Calculated properties

| compound | space group | case | functional | result | experimental value |
|---|---|---|---|---|---|
| hexagonal AlBN2 | #189 | - | HSE06@PBE | calculated smallest direct gap 4.043 eV | - |
| orthorhombic AlInN2 | #26 | (001) plane strained biaxially by +2.4% | r2SCAN | lowest optical phonon at the zone centre (negative if imaginary) 100.4 cm⁻¹ | - |
| rhombohedral AlIn2O6Y | #146 | +1.6% strain applied along the [0001] axis | PBE | hole mass (harmonic mean over directions) 2.371 m_e; energy relative to the unstrained cell 1.729 meV/atom; uniaxial stress, positive in tension 2.763 GPa | - |
| tetragonal Ba3F2In2O5 | #139 | - | PBEsol | density 6.387 g/cm³; mean distance to the nearest neighbour 2.335 Å; lattice constant a 4.186 Å; lattice constant c 22.54 Å; mean distance from the F site to its 14 nearest neighbours 3.144 Å | a = 4.18, c = 22.82 Å (joint powder X-ray and neutron refinement) |